Simulation summary

In experiments on LaO4V (monoclinic monazite, P21/c), the band gap is 3.5 eV (powder). Calculations on t-LaO4V with WC yield a calculated band gap of 3.01 eV.
Measurements on PbS (Fm-3m) find a bulk modulus of 58.6 GPa (galena, 298 K, adiabatic, from single-crystal constants). With DFT (LDA), we obtain for galena (PbS) an incompressibility of 65 GPa.